Within r2SCAN, the (01-15) surface of V2Fe3Ge2 [R3m] (ending in Ge over Fe and V) is found to have a work function φ of 4.7 eV.
a full-Heusler SnNi2Lu(110) slab (outermost layer SnNi2Lu, subsurface SnNi2Lu) was studied in r2SCAN, where its work function φ equals 3.6 eV.
Within r2SCAN, an AuCu4Er(100) slab [F-43m, No. 216] (outermost layer 2 Cu, subsurface Au) is found to have a work function φ of 4.2 eV.
a L12 PdNi3(110) slab (outermost layer NiPd, subsurface 2 Ni) was studied in r2SCAN, where its work function φ equals 4.4 eV.
an InPtCa(210) slab [Pnma, No. 62] (outermost layer Pt, subsurface Ca) was studied in r2SCAN, where its work function φ equals 3.6 eV.
a GaBaN(001) slab [C2/m, No. 12] (outermost layer a half-occupied layer of Ba, subsurface N) was studied in r2SCAN, where its work function φ equals 2.4 eV.
a Ti2ZrScAs2(103) slab [I4mm, No. 107] (outermost layer As, subsurface Zr) was studied in r2SCAN, where its work function φ equals 4.0 eV.
Within r2SCAN, a BiGaPt2Zr2(001) slab [I-42d, No. 122] (outermost layer Zr2GaBi, subsurface 2 Pt) is found to have a work function φ of 3.5 eV.
Within r2SCAN, a Rh2SmB2C(101) slab [I4/mmm, No. 139] (outermost layer Rh, subsurface B) is found to have a work function φ of 4.6 eV.
The (0001) surface of ReBe2 [P63/mmc] (ending in 3 Be over Re) was studied in r2SCAN, where its work function φ equals 4.5 eV.
Within r2SCAN, an AlFe3Si2(100) slab [P4/mmm, No. 123] (outermost layer 3 Fe, subsurface AlSi2) is found to have a work function φ of 4.4 eV.
a SnZnSbAs(10-11) slab [R3m, No. 160] (outermost layer Zn, subsurface As) was studied in r²SCAN+rVV10, where its work function φ equals 4.4 eV.
Within r2SCAN, the (01-15) surface of Sc8C3N [R-3m] (ending in 2 Sc over CN) is found to have a work function φ of 3.4 eV.
Within r2SCAN, the (102) surface of SrCaGe2 [Pmc21] (ending in Ge over Ca) is found to have a work function φ of 3.4 eV.
a Co12Y2P7(10-10) slab [P-6, No. 174] (outermost layer CoP, subsurface Co) was studied in r2SCAN, where its work function φ equals 4.7 eV.
Within r2SCAN, the (10-10) surface of GdAgSi [P-62m] (ending in half a plane of GdAgSi over Ag) is found to have a work function φ of 3.6 eV.
Within r2SCAN, the (0001) surface of C40 VSi2 [P6422] (ending in VSi2 over VSi2) is found to have a work function φ of 4.0 eV. Experiment gives VSi2 (P6422) a work function of 4.63 eV (photoemission in ultrahigh vacuum).
Within r2SCAN, an AlZnPt2(101) slab [P4/mmm, No. 123] (outermost layer a half-occupied layer of Zn, subsurface Pt) is found to have a work function φ of 4.9 eV.
an ordered W0.25Mo0.75(001) slab [Immm, No. 71] (outermost layer 2 Mo, subsurface WMo) was studied in r2SCAN, where its work function φ equals 4.6 eV.
Within r²SCAN+rVV10, the (011) surface of BiHgN [P-1] (ending in Bi (out of BiHg) over Hg) is found to have a work function φ of 4.1 eV.
a Nb3S5(100) slab [P1, No. 1] (outermost layer S, subsurface S, Nb and S) was studied in r2SCAN, where its work function φ equals 5.1 eV.
The (112) surface of YWN2 [Pnma] (ending in N over N and YW) was studied in r2SCAN, where its work function φ equals 3.6 eV.
Within r2SCAN, a VScP(101) slab [P4/nmm, No. 129] (outermost layer V, subsurface 2 P) is found to have a work function φ of 3.4 eV.
Within r2SCAN, a BiZnTi6(110) slab [Pm-3, No. 200] (outermost layer ZnBi, subsurface 2 Ti) is found to have a work function φ of 4.2 eV.